DFT results

rigid-ion Morse (force field) predicts that GeO2 in I41/amd has a volume of 10.2 Å³ per atom. Experimentally, GeO2 (P42/mnm) has a volume of 9.23 Å³/atom (diffraction). PBE predicts that Ta2Si in I4/mcm has a volume of 16.2 Å³ per atom.